Calculated properties

3R-molybdenum disulphide in R3m, 2 GPa by DD-RSH-CAM -> computed E_g (direct) 2.215 eV
KLaHf2O6 (potassium lanthanum hafnium oxide) in P4/mmm, at the lattice parameters of KLaTi2O6 by HSE06 -> average nearest-neighbor distance 2.094 angstrom, mean Hf-site bond distance (CN = 6) 1.961 angstrom
Y3PdAg2 intermetallic in P4/mmm, 1 GPa by r2SCAN+SOC -> mean density of states in a window of roughly ±0.2 eV centred on E_F 0.668 states/eV per atom
Ba4Tl3InBi2As2 in Cm by PBEsol (remark: doubtful) -> CBM effective mass 0.41 m_e
WPtRh in P4/nmm by HSE06 (remark: without LO-TO splitting) -> highest Γ-point phonon frequency 251 cm⁻¹
PoAlGaTe4 in I-4 by SCAN+rVV10 -> volume 32 Å3/atom
CdZn4Se2Te3 in R3m, [1-100] axis strained uniaxially by -2% by PBEsol (remark: without LO-TO splitting) -> highest Γ-point phonon frequency 224 cm⁻¹
Cd4SnS5 in I4/mmm by TM -> mean density of states in a window of roughly ±0.2 eV centred on E_F 0.101 states/eV per atom
ZrMo5 intermetallic in Cmmm by r²SCAN -> volume 16 Å3/atom
Sc6CuP2 in P-62m by LDA -> net magnetization 0.0 μB/atom
Pt5Al3 intermetallic in Cmmm by PBEsol -> formation enthalpy -0.9 eV per atom; vs experimental value: Pt5Al3 (Pbam): formation enthalpy -704 kJ/mol, or -0.9121 eV/atom (quoted from the de Boer and Pretorius compilations)
Zr4In2BO in P-3m1 by PBEsol (remark: without LO-TO splitting) -> highest Γ-point phonon frequency 562 cm⁻¹
SrPdAg4 in P-6m2, -3% biaxial strain in the (10-10) plane, other dimensions held by r²SCAN -> lowest ω_opt(Γ) (< 0 if imaginary) 51.26 cm⁻¹
HfNbTi2C4 (hafnium niobium titanium carbide) in Pmm2 by PBEsol -> Debye temperature from elastic constants 739.8 K
In4AlAs2Sb3 in Imm2 by HSE06 -> CBM effective mass 0.03 m_e
In2Al3As2Sb3 in R3m by PBEsol -> volume 29 Å3/atom
Ni5Al in Cmmm by EAM (force field) (remark: without LO-TO splitting) -> highest Γ-point phonon frequency 338 cm⁻¹
AgLaYAl in F-43m by r²SCAN -> volume 26 Å3/atom
TiGeN2O in Cc by vdW-DF3-opt2 -> volume 15 Å3/atom
Mg4CoNiO6 (magnesium cobalt nickel oxide) in C2/m by HSE06 -> highest Gamma-point phonon wavenumber of the calculated cell 645.8 cm⁻¹, maximum local spin moment 2.688 Bohr magnetons, energy of mixing ΔE_mix (reference states: Mg2NiO3 and Mg2CoO3, both in space group P-3m1) 1.766 meV/atom
Ta2Mo2CN in Imm2 by PET-OMat-S (machine-learned potential) -> formation enthalpy -0.4 eV per atom
Sc2Ni2Si (scandium nickel silicide) in Immm, under biaxial strain of -2.25% in the (001) plane, other dimensions fixed by LDA -> mean density of states in a window of roughly ±0.2 eV centred on E_F 0.792 states/eV per atom, E(ε) − E(0) 18.49 meV/atom, average in-plane normal stress (+ tensile, − compressive) -9.305 GPa
SrCa5O6 (strontium calcium oxide) in C2/m by r2SCAN+rVV10 -> formation enthalpy -3.2 eV per atom
NbRhCu4 intermetallic in F-43m by HSE06 (remark: doubtful: the average over energy may be far from the value at the Fermi level itself, and can even change the other way) -> mean density of states in a window of roughly ±0.2 eV centred on E_F 0.135 states/eV per atom
AgCdAlTe3 (silver cadmium aluminum telluride) in Cm by r2SCAN+rVV10 -> computed E_g (direct) 0.938 eV
TaTiFe4 intermetallic in F-43m by PBEsol -> lowest ω_opt(Γ) (< 0 if imaginary) 145.0 cm⁻¹
In4AlAs3Sb2 in R3m, under biaxial strain of +1.5% in the (0001) plane, other dimensions fixed by PBEsol -> mean density of states in a window of roughly ±0.2 eV centred on E_F 0.044 states/eV per atom, E(ε) − E(0) 4.870 meV/atom, average in-plane normal stress (+ tensile, − compressive) 1.700 GPa
CdPb5S2Se4 in P1 by PBEsol (remark: without LO-TO splitting) -> highest Γ-point phonon frequency 205 cm⁻¹
InTiZnGa intermetallic in Pmmm by r2SCAN+D3(BJ)-ATM -> volume 17 Å3/atom
LiNbO2 (lithium niobite) in P63/mmc, -2% (10-10) biaxial strain by PET-OMat-S+D3(BJ) (machine-learned potential) -> E(ε) − E(0) 9.131 meV/atom, average in-plane normal stress (+ tensile, − compressive) -7.814 GPa
MgCd4S2Se3 in R3m, at the lattice parameters of MgZn4S2Se3 by PBEsol -> lowest ω_opt(Γ) (< 0 if imaginary) -31.29 cm⁻¹
Ga3BP3Sb in Amm2 by r²SCAN -> crystallographic density D_x 4.571 g/cm³, average nearest-neighbor distance 2.208 angstrom, unit-cell edge length a 3.819 angstrom, b-axis lattice constant 7.607 angstrom, c-axis lattice parameter 10.87 angstrom, mean Ga-site bond distance (CN = 4) 2.399 angstrom